{"formula": "W2MoTeS2Se3", "case": "isolated sheet", "xc": "HSE06", "calculated band gap [eV]": 1.99}
{"formula": "LaYO3", "sg": "P3m1", "case": "(11-20) surface, 3.8 Å film", "xc": "PBE0@PBE", "calculated band gap [eV]": 5.02}
{"formula": "In2Sb2TeSe5", "case": "sheet", "xc": "HSE06", "calculated band gap [eV]": 1.13}
{"formula": "LiZnP", "sg": "F-43m", "xc": "HSE06", "calculated band gap [eV]": 1.88, "lab value": "band gap = 2.04 eV (optical measurement at room temperature)"}
{"formula": "α-cristobalite silicon dioxide", "sg": "P4_12_12, #92", "case": "(001) surface, 8.6 Å film", "xc": "HSEsol", "calculated band gap [eV]": 5.49, "lab value": "bulk SiO2 (quartz, P3121): band gap = 9.0 eV (approximate)"}
{"formula": "InNbO4", "sg": "P2/c", "case": "(001) surface, 7.7 Å film", "xc": "r²SCAN", "calculated band gap [eV]": 3.08}
{"formula": "zinc-blende cadmium(II) oxide", "case": "(110) surface, 5.5 Å film", "xc": "optB88-vdW", "calculated band gap [eV]": 0.77, "lab value": "bulk CdO (Fm-3m): optical gap = 2.2 eV"}
{"formula": "N-melilite (Y2Si3N4O3)", "case": "(100) surface, 7.6 Å film", "xc": "PBE", "calculated band gap [eV]": 1.40}
{"formula": "aluminium chloride", "sg": "C2/m, #12", "case": "isolated sheet, 2 layers", "xc": "r²SCAN+D3(BJ)", "calculated band gap [eV]": 6.12}
{"formula": "Hf2CuAl3", "sg": "Cm, #8", "xc": "PBE", "calculated band gap [eV]": 0.00}
{"formula": "α-zinc diphosphide", "xc": "HSE06@PBE", "calculated band gap [eV]": 2.16, "lab value": "band gap = 2.21 eV (optical spectra)"}
{"formula": "Fe2CoNi2", "sg": "Imm2, #44", "xc": "r²SCAN", "calculated band gap [eV]": 0.00}
{"formula": "zinc-blende InP", "sg": "F-43m", "case": "(110) surface, 8.3 Å film", "xc": "GLLB-SC", "calculated band gap [eV]": 2.42, "lab value": "bulk InP (cubic (-43m), F-43m): band gap = 1.35 eV"}
{"formula": "TiVO4", "sg": "Pc, #7", "xc": "optB88-vdW", "calculated band gap [eV]": 0.00}
{"formula": "2H-WTe2", "sg": "P63/mmc", "case": "sheet, 3 layers", "xc": "HSE06@PBE", "calculated band gap [eV]": 1.32, "lab value": "WTe2 (1T' monolayer, Pmn21): band gap = 0.06 eV (monolayer, film, doped, ARPES)"}
{"formula": "fluorite CdF2", "sg": "Fm-3m", "case": "(110) surface, 5.6 Å film", "xc": "HSE06@PBE", "calculated band gap [eV]": 5.05, "lab value": "bulk CdF2 (Fm-3m): band gap = 8.0 eV (approximate value)"}